DFT results

| formula | symmetry | case | method | remark | result | experimental value |
|---|---|---|---|---|---|---|
| CsKAgLaCl6 | F-43m | - | PET-OMAD-S (machine-learned potential) | - | wavenumber of the lowest-lying optical phonon at the Brillouin zone centre (negative if imaginary) -182.2 cm⁻¹ | - |
| CdMgO6Sn2 | No. 146 | [11-20]–[0001] shear strain: +1.8% | PBE | - | computed direct gap Eg,dir 1.695 eV | - |
| B1 CV | - | - | vdW-DF-cx | - | bulk modulus B 323 GPa | - |
| Al3C3La | No. 194 | at 6 GPa | PBEsol | - | a 3.427 Å; length of lattice vector c 17.62 Å; D_calc 4.740 g/cm³; average distance from each atom to its closest neighbor 2.105 Å; smallest first-neighbour distance of carbon 1.976 Å; distance from C to its farthest first-shell neighbor 2.085 Å | - |
| RhPtCu2Al8 | C222 | - | MACE-MPA-0 (machine-learned potential) | - | bulk modulus B 140 GPa | - |
| Co3NiSi8 | No. 221 | under uniaxial strain of +2.4% in the [001] direction | PBE | - | D_calc 4.878 g/cm³; average distance from each atom to its closest neighbor 2.330 Å; smallest first-neighbour distance of cobalt 2.327 Å; distance from Co to its farthest first-shell neighbor 2.331 Å; mean transverse strain ε_trans -0.947 % | - |
| GeSc2Te4 | No. 22 | - | PBE | doubtful: the gap is so narrow that the bands may be crossed or inverted | computed bandgap 0.12 eV | - |
| MoSSe | No. 186 | - | HSE06 | - | computed bandgap 1.20 eV | MoSSe (P3m1): optical gap = 1.68 eV (film, 1 layer, photoluminescence) |
| IrOsSe4 | No. 10 | at 3 GPa | r2SCAN+rVV10 | - | D(E) averaged from about 0.2 eV below to about 0.2 eV above EF 0.896 states/eV per atom | - |
| FeNa2O4Sn | No. 31 | - | PBE+U | - | enthalpy of formation -1.83 eV atom⁻¹ | - |
| delta′-NNb | No. 194 | - | r2SCAN | - | wavenumber of the lowest-lying optical phonon at the Brillouin zone centre (negative if imaginary) 175.1 cm⁻¹ | - |
| CN2NbZr2 | No. 8 | Cm ordering, 67% unlike pairs | r2SCAN | - | energy difference ΔE with respect to the Pm ordered configuration 0.139 meV per atom | - |
| La2O6PbZr | No. 155 | - | MACE-MPA-0 (machine-learned potential) | without LO-TO splitting | highest phonon wavenumber at q = 0 (without LO–TO splitting) 681 cm⁻¹ | - |
| Li7Sn2 | No. 65 | - | PBEsol | - | D(E) averaged from about 0.4 eV below to about 0.4 eV above EF 0.170 states/eV per atom | - |
| Hf2Pd | No. 139 | - | PBEsol | - | enthalpy of formation -0.53 eV atom⁻¹ | - |
| rock-salt NSc | - | - | LDA | - | bulk modulus B 224 GPa | bulk modulus = 221 GPa (powder, synchrotron XRD in a diamond anvil cell to 53.9 GPa) |
| Lu2NiSn3 | No. 194 | - | PBE | - | atomic volume 22.9 A^3/atom | - |
| Hg2O4S | No. 13 | - | r2SCAN+rVV10 | - | electron effective mass m* 0.38 m₀ | - |
| NbO6Pb2Zr | No. 123 | uniaxially strained by +3% along [110], zero transverse strain | PBE | - | D(E) averaged from about 0.2 eV below to about 0.2 eV above EF 0.337 states/eV per atom | - |
| O6Si2Ti | No. 5 | - | PBE0 | - | computed direct gap Eg,dir 6.734 eV | - |
| S5SeTi3 | No. 156 | - | PBE | doubtful: it includes the strain energy of another functional's geometry | enthalpy of formation -1.30 eV atom⁻¹ | - |
| Ho | P63/mmc | - | PBEsol | - | computed bandgap 0.00 eV | band gap = 0 eV (a metal, no gap) |
| Al3PAs2 | P3m1 | - | LDA | - | transverse sound velocity vt of the polycrystalline aggregate 3.651 km s⁻¹; Debye temperature from elastic constants 434.4 K | - |
| F6MnPb | No. 123 | - | PBE+D3(BJ) | - | net spin moment 0.49 Bohr magnetons per atom | - |